{"compound": "intermetallic CdAgBi", "space_group": "P63mc", "method": "rev-vdW-DF2", "lowest optical phonon at the zone centre (negative if imaginary) [cm⁻¹]": 31.50}
{"compound": "AgBF4", "space_group": "Cmcm", "method": "r²SCAN+D3(BJ)-ATM", "mean electron mass [m_e]": 0.63}
{"compound": "Zr2CO", "space_group": "R-3m", "method": "r²SCAN+rVV10", "resistivity times mean free path, ρλ (in the basal plane) [10⁻¹⁶ Ω m²]": 9.371, "resistivity times mean free path, ρλ (along c) [10⁻¹⁶ Ω m²]": 29.30}
{"compound": "cadmium mercury selenide Cd4HgSe5", "space_group": "I-4", "method": "PET-OMAD-S (machine-learned potential)", "remark": "without LO-TO splitting", "top optical phonon [cm-1]": 189}
{"compound": "antiperovskite Sc3InN", "space_group": "Pm-3m", "system": "[111] axis strained uniaxially by -2%", "method": "r2SCAN", "remark": "without LO-TO splitting", "top optical phonon [cm-1]": 488}
{"compound": "intermetallic Nb2Sn", "space_group": "Fmmm", "method": "HSE06", "calculated band gap [eV]": 0.00}
{"compound": "YCuOSe", "space_group": "P4/nmm", "experiment": "band gap = 2.58 eV (tetragonal layered LaCuOS-type, powder, diffuse reflectance)", "method": "DD-PBE0", "calculated smallest direct gap [eV]": 2.318}
{"compound": "lead vanadium oxide Pb2VO4", "space_group": "I4/mmm", "method": "r²SCAN+rVV10", "net moment [μB/atom]": 0.14}